Computed values

PET-MAD-S 1.6 (machine-learned potential) gives TaNbRu2 [P4/mmm] (remark: doubtful: it relaxed to a cell whose proportions differ from the given one's by over 8%) an average volume per atom of 16 A^3/atom. PBE+D3(BJ) gives L-antimony(III) oxyfluoride [#62] an average volume per atom of 16 A^3/atom. When SbOF (Pnma) is measured, the volume is 16.62 Å³/atom (diffraction). GGA-PBE predicts that V10RuPd4 [#136] has a calculated E_CBM − E_VBM over the mesh k-points only (may exceed the true E_g, taken as 0 if below 0.1 eV) of 0.00 eV. MACE-MPA-0 (machine-learned potential) predicts that Sn5S2Se3 [#71] (at 0.5 GPa) has an average volume per atom of 26 A^3/atom.